Computed values

| Formula | Symmetry | Case | Functional | Remark | V/N [Å3/atom] | measured |
|---|---|---|---|---|---|---|
| SrZn2Bi2 | P-3m1, trigonal | - | PET-MAD-S 1.6 (machine-learned potential) | - | 29.4 | - |
| SnGe6Si | R3m | - | hybrid DFT (HSE06) | - | 24.0 | - |
| Sn3Pt2S8Se2 | P3m1 | - | optB86b-vdW | - | 21.7 | - |
| MgZn2Al3 | Cmmm, orthorhombic | - | PBEsol+D3(BJ) | - | 15.7 | - |
| Hg3SSe2 | P3m1 | - | DFT (PBEsol) | - | 27.7 | - |
| Fe2P-type Pt2Ge | - | - | DFT (PBEsol) | - | 15.2 | - |
| InAl3N2As2 | P3m1, trigonal | - | MACE-MPA-0 (machine-learned potential) | - | 17.8 | - |
| NbB4 | P6_3/mmc, hexagonal | - | HISS+SOC | - | 8.6 | - |
| Ti2NbSn | Cmcm, orthorhombic | - | PET-OMat-S (machine-learned potential) | - | 18.2 | - |
| MgInAlSe4 | I-4, tetragonal | (110) biaxial strain, ε = +1.5% | DFT (r2SCAN) | - | 28.0 | - |
| barium cyanamide | C2/m, monoclinic | - | PET-MAD-S 1.6 (machine-learned potential) | - | 20.6 | - |
| Li3PSe3S | Cm, monoclinic | - | DFT (PBEsol) | - | 21.5 | - |
| monoclinic ZrO2 | P21/c | -1.2% uniaxial strain along [010] | DFT (r2SCAN) | - | 11.8 | unstrained ZrO2 (P21/c): volume = 11.74 Å³/atom (diffraction) |
| K2Ag2ThS4 | C2/m | - | MS1 | - | 25.4 | - |
| Ta3Mo2WB6 | C2, monoclinic | - | MACE-MPA-0 (machine-learned potential) | - | 10.9 | - |
| Pt2Ag5 | C2/m, monoclinic | - | PET-OMat-S (machine-learned potential) | - | 17.0 | - |
| CuPtSb | F-43m | - | DFT (PBEsol) | - | 18.6 | - |
| PtNi2Al | I-4m2, tetragonal | - | DFT (PBEsol) | - | 12.3 | - |
| hexagonal MnCoGe | P6_3/mmc, hexagonal | (10-10) biaxial strain, ε = +0.8% | DFT (r2SCAN) | - | 12.9 | - |
| HfZrTi2Nb2N6 | Amm2, orthorhombic | - | hybrid DFT (HSE06) | - | 10.7 | - |
| Sc2C3N6 | C2/m | - | PET-MAD-S 1.6 (machine-learned potential) | - | 11.1 | - |
| BaCaCu | P4/nmm | - | hybrid DFT (HSE06) | - | 35.1 | - |
| hexagonal lithium phosphide | P6_3/mmc, hexagonal | pressurized to 12 GPa | DFT (r2SCAN) | - | 11.9 | Li3P (P63/mmc) at ambient pressure: volume = 14.63 Å³/atom (167 K, diffraction) |
| LuCuS2 | P-42_1m, tetragonal | - | optB88-vdW | doubtful: the cell isn't fully relaxed | 19.5 | LuCuS2 (Pnma): volume = 20.06 Å³/atom (diffraction) |
| germanium | P2_1/m, monoclinic | - | Tersoff (force field) | - | 23.7 | Ge (Fd-3m): volume = 22.64 Å³/atom (298 K, diffraction) |
| In5NP2As2 | R3m, rhombohedral | pressurized to 1 GPa | DFT (r2SCAN) | - | 24.3 | - |
| Pb6S2SeTe3 | C2/m, monoclinic | - | PET-MAD-S 1.6 (machine-learned potential) | - | 31.3 | - |
| Mg2ZrN2 | P-3m1, trigonal | uniaxial strain ε = -3% along [0001] | rSCAN | - | 13.3 | - |
| 1T-palladium diselenide | - | pressurized to 1 GPa | vdW-DF-C09 | - | 19.7 | PdSe2 (Pbca) at ambient pressure: volume = 21.20 Å³/atom (diffraction) |
| lanthanum(III) selenide | R-3c, rhombohedral | - | DFT (r2SCAN) | - | 33.6 | - |
| Na2SiSeO6 | R3, rhombohedral | - | DFT (PBEsol) | - | 10.7 | - |
| Sn3Si2Ge2C3 | Cm | - | DFT (r2SCAN) | - | 17.1 | - |